First-principles data

AlLu2ScO6 (P-6m2) was studied in PBEsol, where its calculated direct band gap equals 2.829 eV. AgCaAs (P63/mmc) was studied in r²SCAN, where its cell volume per atom equals 22.3 Å^3/atom. As measured, AgCaAs (P-62m) has a volume of 21.32 Å³/atom (diffraction). Within PBE, NbLiSO (Pmm2) (-2.4% uniaxial deformation along [100], cell otherwise fixed) is found to have a nearest-neighbor distance averaged over all atoms of 2.064 Å, a smallest first-neighbour distance of sulfur of 2.370 Å and a distance from S to its farthest first-shell neighbor of 2.394 Å. Within PBEsol, In4CdZnSe8 (C2) is found to have an electron band mass of 0.10 m₀. Within MACE-MPA-0 (machine-learned potential), SnGeSi4 (P3m1) is found to have a cell volume per atom of 23.2 Å^3/atom. SbGaSe2Te (Cm) was studied in optB88-vdW, where its cell volume per atom equals 27.7 Å^3/atom. YLuAl2O6 (P-3m1) (+1.6% biaxial strain in the (10-10) plane, other dimensions held) was studied in HSE06@PBE, where its calculated direct band gap equals 5.369 eV. NaAsSSe (R3m) was studied in PBE (remark: doubtful), where its harmonic mean of the directional hole effective masses equals 0.741 m₀. W3O8 (Cmmm) was studied in PBE, where its cell volume per atom equals 11.7 Å^3/atom. SnInPBr (R3m) was studied in rVV10, where its heat of formation equals -0.39 eV/atom. Within PBE+U, CoCaNaF6 (C2/c) is found to have a net spin moment of 0.44 Bohr magnetons per atom. As3GaN4 (P3m1) was studied in PBEsol (remark: doubtful: the gap is so narrow that the bands may be crossed or inverted), where its calculated direct band gap equals 0.439 eV. BAl2N3 (P63mc) was studied in AM05, where its average electronic part of the relative permittivity equals 4.797, its directionally averaged long-wavelength refractive index equals 2.190 and its optical anisotropy Δn (ne − no) equals -0.013. Ni3Pt3FeCu (P-4m2) was studied in PBE, where its heat of formation equals -0.15 eV/atom. RuCuBaAs2 (I-4m2) (+1.5% equibiaxial strain in (001)) was studied in PET-OMAD-S (machine-learned potential), where its cell volume per atom equals 20.8 Å^3/atom. Within PBEsol, Sr3HfTiO7 (I4mm) is found to have a harmonic mean of the directional hole effective masses of 1.387 m₀. Within PBE, Sn3SrBa2O9 (P-3m1) (fixed Ba2SrTi3O9 cell) is found to have a calculated direct band gap of 1.983 eV. BaCd3Te4 (Pm-3m) was studied in PBE, where its min. optical phonon freq. at Γ (imag. as negative) equals -47.04 1/cm. Within r²SCAN, MnLaCsO4 (P4/nmm) is found to have a largest single-site spin moment (m_max) of 2.820 μB. Within PBEsol+D3(BJ), a sheet of Cd3Pb2SiCl18 (on the lattice of Zn3Pb2SiCl18) is found to have an electron affinity (EA) of 6.14 eV. PbPt2O3 (Cmmm) was studied in PBEsol, where its cell volume per atom equals 15.1 Å^3/atom. A freestanding sheet of SnHfS2Te2 (+3% in-plane uniaxial strain perpendicular to the shortest lattice vector) was studied in RPBE, where its electronic DOS in a window of about ±0.2 eV centered on the Fermi energy equals 0.256 states/eV per atom. Within PET-OMat-S (machine-learned potential), SnMoW2S8 (P-6m2) (remark: doubtful: it includes the strain energy of another functional's geometry) is found to have a heat of formation of -0.56 eV/atom. Sn2Mg3CdO8 (Imm2) was studied in PBE (remark: doubtful), where its harmonic mean of the directional hole effective masses equals 2.274 m₀.